| compound | symmetry | system | theory | remark | result | measured |
|---|---|---|---|---|---|---|
| Li3Ga | Fm-3m | +1% uniaxial strain along [111] | SCAN | - | density of states within about 0.2 eV of the Fermi level 0.387 states/eV per atom; mean Fermi velocity 8.345 10⁵ m/s | - |
| CsCl-type LiMg | - | - | r²SCAN+D3(BJ) | - | elastic constant C44 31.67 GPa; Poisson's ratio (Hill average) 0.223; longitudinal speed of sound in a polycrystal 6.324 km/s; transverse speed of sound in a polycrystal 3.774 km/s; elastic Debye temperature 461.4 K | - |
| RbBr | Fm-3m | with the lattice vectors of KBr | PBE0 | - | computed smallest direct gap 6.467 eV | unstrained RbBr (Fm-3m): band gap 7.5 eV (at an uncertain temperature) |
| Sr₂OF₂ | Cmmm | - | HSE06@PBE | - | computed smallest direct gap 4.730 eV | - |
| In2AlGaO6 | R3 | +1.5% shear strain between [1-100] and [0001] | GLLB-SC | - | mean electron mass 0.29 electron masses | - |
| Sr₃ReH₇ | P6₃/mmc | uniaxial strain ∥ [0001]: +1.5% | HSE06@PBE | - | computed band gap 1.7 eV | - |
| VSeTe | P3m1 | on the lattice of NbSeTe | LDA | - | density of states within about 0.4 eV of the Fermi level 0.714 states/eV per atom; spin polarisation near the Fermi level -17.66 %; largest spin moment on one atom 0.759 μB | - |
| ScLuAl2O6 | P-3m1 | - | GGA-PBE | - | volume 11 Å³ per atom | - |
| zinc-blende SiGe | F-43m | at 1 GPa | PET-OMat-S (machine-learned potential) | without LO-TO splitting | top optical phonon 404 cm⁻¹ | Si0.5Ge0.5 (diamond-type random alloy, Fd-3m): highest zone-centre phonon 490 cm⁻¹ (film, 300 K, Raman scattering) |
| TiAl₃O₆ | R3 | - | MACE-MPA-0 (machine-learned potential) | without LO-TO splitting | top optical phonon 688 cm⁻¹ | - |
| ordered K₀.₅Na₀.₅Cl | P-3m1 | (0001) plane strained biaxially by +1.5%, remaining dimensions unchanged | GGA-PBEsol | - | hole mass (harmonic mean over directions) 1.543 m_e | - |
| HfZrTaO6 | P-3m1 | P-3m1 order with 0% unlike pairs | MACE-MPA-0 (machine-learned potential) | - | energy of formation -3.2 eV per atom | - |
| TaNiAl₂ | I4/mmm | 1.5 GPa | GGA-PBEsol | - | volume 14 Å³ per atom | - |
| InTe | C2/m | with the lattice vectors of InSe | PET-MAD-S 1.6+D3(BJ) (machine-learned potential) | - | shear modulus (Hill average) 13.37 GPa; Young's modulus (Hill average) 37.02 GPa; Poisson's ratio (Hill average) 0.385 | - |
| GaAlO3 | R3c | - | MACE-MPA-0 (machine-learned potential) | - | volume 9 Å³ per atom | - |
| fcc Ir | Fm-3m | - | AM05 | - | density of states within about 0.2 eV of the Fermi level 0.857 states/eV per atom; mean Fermi velocity 8.319 10⁵ m/s | - |
| HfSiC2 | P63mc | +1.6% biaxial strain in the (0001) plane, other dimensions held | GGA-PBEsol | - | hole mass (harmonic mean over directions) 0.471 m_e; mean in-plane stress, positive in tension 5.814 GPa | - |
| δ-ZrH₂ | Fm-3m | - | GGA-PBE | - | volume 9 Å³ per atom | ZrH2 (I4/mmm): volume 9.09 Å³/atom (diffraction) |
| HfN | Fm-3m | on the lattice of NbN | GGA-PBEsol | - | mean distance to the nearest neighbour 2.186 Å; mean distance from the Hf site to its 6 nearest neighbours 2.186 Å | - |
| CaAl₂HfO₆ | P4/mmm | - | MACE-MPA-0+D3(BJ) (machine-learned potential) | - | lowest optical phonon at the zone centre (negative if imaginary) -172.2 cm⁻¹ | - |
| Al₂Pb | Fm-3m | - | LDA | doubtful | density of states within about 0.2 eV of the Fermi level 0.263 states/eV per atom | - |
| ScSbTe3 | C2 | - | LDA | - | volume 28 Å³ per atom | - |
| TiSn₃S₈ | R-3m | uniaxial strain ∥ [11-20]: +3% | PET-MAD-S 1.6 (machine-learned potential) | - | volume 23 Å³ per atom | - |
| Y₃AlO₆ | R3 | uniaxial strain ∥ [11-20]: -2.4% | HSE06@PBE | - | computed smallest direct gap 6.617 eV | - |
| MgGeO₂ | Cm | - | rev-vdW-DF2 | doubtful | hole mass (harmonic mean over directions) 1.834 m_e | - |
| AgLiNb₂O₆ | R3 | - | GGA-PBE | doubtful: it includes the strain energy of another functional's geometry | energy of formation -2.2 eV per atom | - |
| Ga₂AlNP₂ | Imm2 | 20 GPa | GGA-PBE | - | volume 15 Å³ per atom | - |
| YSc6GaN8 | Pm | - | LDA | - | volume 11 Å³ per atom | - |
| Au2PbP2 | Cmcm | +0.75% biaxial strain in the (010) plane | GGA-PBE | - | volume 22 Å³ per atom | unstrained Au2PbP2 (Cmcm): volume 20.64 Å³/atom (diffraction) |
| WS2 | P63/mmc | at 2 GPa | MACE-MPA-0+D3(BJ) (machine-learned potential) | - | volume 17 Å³ per atom | WS2 (P63/mmc) at ambient pressure: volume 17.68 Å³/atom (diffraction) |
| ordered Mg₀.₅Zn₀.₅S | R3m | - | GGA-PBEsol | - | lowest optical phonon at the zone centre (negative if imaginary) 69.37 cm⁻¹; mean electronic relative permittivity 5.056; long-wavelength refractive index (mean over directions) 2.249; birefringence (extraordinary less ordinary index) -0.039 | - |
| zinc-blende BP | F-43m | -3% uniaxial strain along [110], other dimensions held | PBE+D3(BJ) | - | energy relative to the unstrained cell 13.76 meV/atom; uniaxial stress, positive in tension -12.92 GPa | - |